* cubic Pt2 Th1 (Fd-3m): r2SCAN+rVV10 mean atomic volume 19.5 Å3/atom
* MgZnO2 (R3m), -1.5% biaxial strain in the (10-10) plane: rigid-ion Morse (force field) mean atomic volume 11.7 Å3/atom
* orthorhombic Li1 O8 Ta3 (Pmmn): SevenNet-l3i5 (machine-learned potential) minimum optical phonon frequency ω_min at the Γ point (imaginary modes negative) -212.3 cm^-1
* tetragonal Mo1 Nb1 O5 (I4mm): optB88-vdW enthalpy of formation -2.36 eV per atom
* LuAu3Al7 (R-3c), +1% uniaxial strain along [11-20]: r2SCAN strain averaged over the two transverse directions -0.274 %
* tetragonal As1 Nb1 (I4₁md): MACE-MPA-0+D3(BJ) (machine-learned potential) G_VRH 107.0 GPa, isotropic Young's modulus in the Voigt–Reuss–Hill (VRH) scheme 279.0 GPa, second-order elastic constant C11 402.3 GPa, second-order elastic constant C12 205.6 GPa, second-order elastic constant C13 170.4 GPa, second-order elastic constant C33 281.3 GPa
* orthorhombic Al1 Ga1 In2 Sb4 (Pmm2): LDA maximum distance from Sb to its first-shell neighbors 2.779 angstrom
* Zn5Se4Te (Imm2): PBEsol enthalpy of formation -0.60 eV per atom
* orthorhombic Al1 As2 Bi2 Ga1 In2 (Pmm2): PBEsol mean atomic volume 29.8 Å3/atom
* Bi2InSbTe6 (R3m), -1.2% biaxial strain in the (0001) plane: PBE+D3(BJ) strain energy 1.857 meV atom⁻¹, ⟨σ_∥⟩ (tension positive) -0.777 GPa
* cubic Ge1 Pb1 (F-43m), in the unit cell of PbSn: PET-OMat-S (machine-learned potential) G_VRH 14.76 GPa, isotropic Young's modulus in the Voigt–Reuss–Hill (VRH) scheme 32.46 GPa, second-order elastic constant C11 27.65 GPa, second-order elastic constant C12 6.42 GPa, second-order elastic constant C44 18.42 GPa
* MgCu2-type YFe₂: RPBE density of states within about 0.2 eV of the Fermi energy 1.072 states/eV per atom, spin polarization P close to the Fermi level -18.79 %, maximum site-projected spin moment 2.031 μ_B; vs observed: ordered moment = 1.77 μB (MgCu2 type, for Fe)
* monoclinic Ge1 Mg4 O8 Sn1 (P2/m), in the unit cell of Mg₄HfSnO₈: HSE06 theoretical smallest direct gap 4.254 eV
* hexagonal Al1 Lu1 O6 Sc2 (P-6m2): HSE03 theoretical smallest direct gap 5.010 eV
* Ta3Sb (Pm-3n): SevenNet-l3i5 (machine-learned potential) mean atomic volume 18.6 Å3/atom; vs observed: volume = 18.24 Å³/atom (diffraction)
* orthorhombic Al3 B5 N8 (Pmm2), under 4.5 GPa pressure: rev-vdW-DF2 theoretical smallest direct gap 2.977 eV